{"compound": "ThNCl", "space_group": "P4/nmm, No. 129", "system": "I dopant on a Cl site (ICl), sublattice concentration 1/16", "method": "TASK", "theoretical largest energy gap near the Fermi level [eV]": 3.527, "theoretical HOMO-LUMO gap [eV]": 3.527, "observed": "undoped ThNCl (P4/nmm): band gap = 3.79 eV (UV-vis diffuse reflectance)"}